Simulation summary

| Formula | Symmetry | Case | experiment | Functional | Volume [Å³/atom] |
|---|---|---|---|---|---|
| rhombohedral Sn3TeSe5 | R3, no. 146 | - | - | LDA | 25.7 |
| rhombohedral ordered Sr1.75Ca0.25P | R3m, no. 160 | - | - | rev-vdW-DF2 | 40.6 |
| ZnHfBi | P4/nmm | - | - | vdW-DF2 | 25.2 |
| Mo4Al3 | I4/mmm | - | - | PBEsol | 15.1 |
| tetragonal LaYS2 | P4/mmm, no. 123 | - | - | r²SCAN | 23.4 |
| TlO3Cl | R3m | - | - | LDA | 15.4 |
| hexagonal Sc4SbGaN2 | P-6m2, no. 187 | - | - | PBEsol | 15.9 |
| monoclinic Nb2WTaC4 | Cm, no. 8 | - | - | PET-OMat-S (machine-learned potential) | 11.4 |
| rhombohedral ordered Ga0.8Al0.2As0.2P0.8 | R3m, no. 160 | - | - | PET-OMAD-S (machine-learned potential) | 20.7 |
| CrB-type tantalum monoboride | - | - | volume 11.21 Å³/atom (diffraction) | HSE06 | 11.2 |
| hexagonal Ta2W3N5 | P-6m2, no. 187 | - | - | PET-OMat-S (machine-learned potential) | 10.6 |
| Ba2PtZnN | P4/mmm | - | - | PBEsol | 24.9 |
| triclinic RbCdSbBr3Cl3 | P1, no. 1 | - | - | r²SCAN | 35.3 |
| orthorhombic Zr3CoAu5Al3 | Imm2, no. 44 | - | - | PET-OMat-S (machine-learned potential) | 17.6 |
| orthorhombic ordered Ga0.4Al0.6As0.6Sb0.4 | Imm2, no. 44 | - | - | MACE-MPA-0+D3(BJ) (machine-learned potential) | 25.0 |
| monoclinic Sr2SnI6 | C2/m, no. 12 | +3% equibiaxial strain in (001) | - | rVV10 | 45.6 |
| trigonal Al3N2As | P3m1, no. 156 | - | - | revTPSS | 13.8 |
| rhombohedral ordered In0.25Al0.75As0.5Sb0.5 | R3m, no. 160 | +3% equibiaxial strain in (0001) | - | LDA | 27.8 |
| rhombohedral YZnPS | R-3m, no. 166 | - | - | LDA | 20.4 |
| Mg2NiZn3 | R-3m | - | - | PET-OMat-S (machine-learned potential) | 15.4 |
| Zr5Ga | P4/mmm | - | - | HSE06 | 22.0 |
| WMoO6 | R3m | +1% uniaxial strain along [0001] | - | AM05 | 14.1 |
| tetragonal Nb2ReZn | P4/mmm, no. 123 | - | - | MS0 | 15.9 |
| trigonal MgLaCuP2 | P3m1, no. 156 | - | - | PBEsol | 20.0 |